PBEsol gives cubic Mg<sub>3</sub>Bi (Pm-3m, no. 221) a volume of 23.8 Å³ per atom.
In experiments on CuRh2O4 (I41/amd), the ordered moment is 0.56 μB (for Cu, reduced by quantum fluctuations, at 4 K, by neutron diffraction, on a powder). revPBE predicts that cubic CuRh<sub>2</sub>O<sub>4</sub> (Fd-3m, no. 227) has a largest spin moment on one atom of 0.000 μB.
r2SCAN predicts that cubic Tl<sub>2</sub>SiF<sub>6</sub> (Fm-3m, no. 225) has an electron effective mass of 0.54 electron masses.
r2SCAN gives orthorhombic ordered Ta<sub>0.5</sub>Nb<sub>0.5</sub>O<sub>2</sub> (Pmmm, no. 47) (uniaxially strained by +2.4% along [010]) a longest distance from Ta to its first shell of neighbours of 2.105 Å and a mean transverse strain of -0.473 %.
PET-OMat-S (machine-learned potential) gives rhombohedral MnCoC<sub>2</sub>O<sub>6</sub> (R-3, no. 148) (remark: not the ground state) a bulk modulus of 105 GPa.
PBE predicts that a two-dimensional crystal of PtS<sub>2</sub> has an ionization energy of 6.34 eV.
PET-OMat-S (machine-learned potential) predicts that tetragonal KGdRu<sub>2</sub>S<sub>6</sub> (P4/mmm, no. 123) has a volume of 20.1 Å³ per atom.
GFN1-xTB (tight binding) predicts that orthorhombic Ge<sub>8</sub>SiC (Imm2, no. 44) ([100], [010] shear strain component = +1.12%) has a density of states within about 0.2 eV of the Fermi level of 0.057 states/eV per atom, an energy relative to the unstrained cell of 0.260 meV/atom and a shear stress of 0.344 GPa.